First-principles data

zinc phosphorus triselenide (space group C2/m); DFT-HSE06; calculated minimum direct band gap: 2.55 eV; calculated band gap in the presence of spin-orbit coupling: 2.17 eV
scheelite-type hafnium germanate; DFT-HSE06; calculated minimum direct band gap: 6.31 eV; calculated band gap in the presence of spin-orbit coupling: 6.16 eV
γ-magnesium orthogermanate; DFT-HSE06; calculated minimum direct band gap: 5.22 eV; calculated band gap in the presence of spin-orbit coupling: 5.21 eV [lab value: Mg2GeO4 (spinel, Fd-3m): optical gap = 5.1 eV (film, spectroscopic ellipsometry)]
ordered MgSn₀.₅Si₀.₅N₂ (space group I4̄2m); DFT-HSE06; calculated minimum direct band gap: 3.24 eV; ρ: 4.35 g cm⁻³; energy relative to competing phases: 77 meV atom⁻¹
MnO2 (space group I4/m); DFT-HSE06; calculated minimum direct band gap: 3.15 eV; ρ: 4.34 g cm⁻³; energy relative to competing phases: -40 meV atom⁻¹ [lab value: density = 4.21 g/cm³ (α); MnO2 (β, P42/mnm): band gap = 0.26 eV]
LaBiOSe2 (space group P4/nmm); DFT-HSE06; calculated minimum direct band gap: 1.07 eV; calculated band gap in the presence of spin-orbit coupling: 0.48 eV
BaPbI₄ (space group C2/m); HSE06+D3; calculated minimum direct band gap: 3.48 eV; calculated band gap in the presence of spin-orbit coupling: 2.70 eV; ρ: 5.33 g cm⁻³; energy relative to competing phases: 69 meV atom⁻¹
BaCu₂Te₂ (space group Pnma); DFT-HSE06; calculated minimum direct band gap: 1.28 eV
2H-cadmium(II) iodide (space group P3̄m1); DFT-HSE06; calculated minimum direct band gap: 3.64 eV [lab value: CdI2 (P63mc): smallest direct gap = 3.8 eV (at an unstated temperature, by optical reflectivity, on a single crystal)]
Cu₂SiTe₂Se (space group Cmc2₁); DFT-HSE06; calculated minimum direct band gap: 1.20 eV
BiGaS₃ (space group Ama2); HSE06+D3; calculated minimum direct band gap: 2.42 eV; calculated band gap in the presence of spin-orbit coupling: 1.96 eV; ρ: 5.11 g cm⁻³; energy relative to competing phases: 62 meV atom⁻¹
monoclinic gallium(III) oxide; DFT-HSE06; calculated minimum direct band gap: 4.17 eV; calculated band gap in the presence of spin-orbit coupling: 4.17 eV; ρ: 5.91 g cm⁻³; energy relative to competing phases: -315 meV atom⁻¹ [lab value: smallest direct gap = 4.9 eV (β, ARPES), band gap = 4.6 eV (β), density = 5.88 g/cm³ (beta)]
bismuth niobate (space group Cmc2₁); DFT-HSE06; calculated minimum direct band gap: 3.93 eV [lab value: BiNbO4 (P-1): band gap = 3.36 eV (powder, diffuse reflectance)]
Sm2O2Se (space group P-3m1); DFT-HSE06 (remark: 4f levels left out); calculated minimum direct band gap: 3.56 eV; calculated band gap in the presence of spin-orbit coupling: 2.97 eV
NaNbS6 (space group Cc); DFT-HSE06; calculated minimum direct band gap: 2.58 eV; calculated band gap in the presence of spin-orbit coupling: 2.49 eV
Li₂Cd₂O₃ (space group R3̄m); DFT-HSE06; calculated minimum direct band gap: 2.45 eV
struvite-type RbMgAsO₄·6H₂O; HSE06+D3; calculated minimum direct band gap: 6.37 eV; calculated band gap in the presence of spin-orbit coupling: 6.34 eV; ρ: 2.45 g cm⁻³; energy relative to competing phases: -8 meV atom⁻¹
AgAlTeSe (space group Cc); DFT-HSE06; calculated minimum direct band gap: 2.15 eV; calculated band gap in the presence of spin-orbit coupling: 2.04 eV
InAsTe3 (space group P21/c); DFT-HSE06; calculated minimum direct band gap: 1.38 eV; calculated band gap in the presence of spin-orbit coupling: 1.16 eV; ρ: 5.18 g cm⁻³; energy relative to competing phases: 133 meV atom⁻¹
CdGaSbTe (space group Pmn2₁); HSE06+D3; calculated minimum direct band gap: 1.25 eV; calculated band gap in the presence of spin-orbit coupling: 1.01 eV; ρ: 5.91 g cm⁻³; energy relative to competing phases: 32 meV atom⁻¹
ZnSb₂ (space group P4₃2₁2); DFT-HSE06; calculated minimum direct band gap: 1.36 eV; calculated band gap in the presence of spin-orbit coupling: 1.26 eV; ρ: 5.43 g cm⁻³; energy relative to competing phases: 7 meV atom⁻¹
Te₂SO₇ (space group Pmn2₁); HSE06+D3; calculated minimum direct band gap: 5.04 eV; calculated band gap in the presence of spin-orbit coupling: 4.83 eV; ρ: 4.69 g cm⁻³; energy relative to competing phases: -45 meV atom⁻¹ [lab value: density = 4.61 g/cm³ (calculated from X-ray cell)]
ordered AgGa₀.₅Al₀.₅Te₂ (space group I4̄); DFT-HSE06; calculated minimum direct band gap: 1.59 eV; calculated band gap in the presence of spin-orbit coupling: 1.37 eV
rock-salt barium telluride (space group Fm3̄m); DFT-HSE06; calculated minimum direct band gap: 2.72 eV; calculated band gap in the presence of spin-orbit coupling: 2.02 eV